{"compound": "NbCs₃OS₃", "space_group": "R3m, #160", "method": "HSE06 hybrid DFT", "theoretical minimum direct band gap [eV]": 3.74, "theoretical SOC-corrected band gap [eV]": 3.73}
{"compound": "FeRbBr₄", "space_group": "P2₁/m, #11", "method": "HSE06 hybrid DFT", "theoretical minimum direct band gap [eV]": 3.15}
{"compound": "CDO-type zeolite silicon dioxide", "space_group": "Cmcm, #63", "method": "HSE06 hybrid DFT", "theoretical minimum direct band gap [eV]": 7.32, "theoretical SOC-corrected band gap [eV]": 7.32, "experimental value": "SiO2 (P42/mnm): optical gap = 8.75 eV (single crystal, 290 K, optical absorption threshold); SiO2 (quartz, P3121): band gap = 9.0 eV (approximate)"}
{"compound": "Cd₂LiK₃H₈", "space_group": "P3̄m1, #164", "method": "HSE06 hybrid DFT", "theoretical minimum direct band gap [eV]": 5.12, "theoretical SOC-corrected band gap [eV]": 4.75}
{"compound": "HfTl₂Br₄Cl₂", "space_group": "C2/m, #12", "method": "HSE06 hybrid DFT", "theoretical minimum direct band gap [eV]": 4.26, "theoretical SOC-corrected band gap [eV]": 4.00, "theoretical direct band gap with SOC [eV]": 4.00}
{"compound": "Tm₂HoRb₃O₆", "space_group": "C2/m, #12", "method": "r2SCAN meta-GGA", "remark": "4f levels left out", "theoretical minimum direct band gap [eV]": 4.24}
{"compound": "ReS₂O₉Cl", "space_group": "P1̄, #2", "method": "HSE06 hybrid DFT", "theoretical minimum direct band gap [eV]": 4.03, "theoretical SOC-corrected band gap [eV]": 3.95, "theoretical direct band gap with SOC [eV]": 3.96}
{"compound": "elemental bromine", "space_group": "Cmce, #64", "method": "HSE06 hybrid DFT", "theoretical minimum direct band gap [eV]": 2.57, "theoretical SOC-corrected band gap [eV]": 2.48}
{"compound": "C11H14ClNO", "space_group": "P-1", "method": "r²SCAN+rVV10", "theoretical minimum direct band gap [eV]": 3.88}
{"compound": "Ba3MnThS6", "space_group": "R-3c", "method": "HSE06 hybrid DFT", "theoretical minimum direct band gap [eV]": 2.75, "theoretical SOC-corrected band gap [eV]": 2.74}
{"compound": "Cs3LiV2Cl9", "space_group": "C2/m", "method": "HSE06 hybrid DFT", "theoretical minimum direct band gap [eV]": 0.58}
{"compound": "W₂O₁₁P₂", "space_group": "Pnma, #62", "method": "HSE06 hybrid DFT", "theoretical minimum direct band gap [eV]": 4.11, "theoretical SOC-corrected band gap [eV]": 3.97, "theoretical direct band gap with SOC [eV]": 4.10}
{"compound": "C₄H₆N₁₀", "space_group": "P2₁/c, #14", "method": "r²SCAN+rVV10", "theoretical minimum direct band gap [eV]": 1.59}
{"compound": "Rb4GeSiS6", "space_group": "Cm", "method": "HSE06 hybrid DFT", "theoretical minimum direct band gap [eV]": 3.62, "theoretical SOC-corrected band gap [eV]": 3.53}
{"compound": "CoPuF6", "space_group": "R-3", "method": "r²SCAN+U", "theoretical minimum direct band gap [eV]": 1.51, "theoretical SOC-corrected band gap [eV]": 1.72}
{"compound": "CO₂Cl₂", "space_group": "C2/m, #12", "method": "HSE06 hybrid DFT", "theoretical minimum direct band gap [eV]": 4.76, "theoretical SOC-corrected band gap [eV]": 4.57}